DFT results

| compound | symmetry | expt. | method | bulk modulus B0 [GPa] |
|---|---|---|---|---|
| Nb2CAs MAX phase | - | bulk modulus 224 GPa (295 K, synchrotron X-ray diffraction in a diamond anvil cell to 41 GPa) | r²SCAN | 216 |
| In4CuEu | Cmcm | - | r²SCAN | 55 |
| MgCl2 | Pa-3 | - | r2SCAN+rVV10 | 57 |
| fresnoite-type V3K2O8 | - | - | r2SCAN+rVV10 | 45 |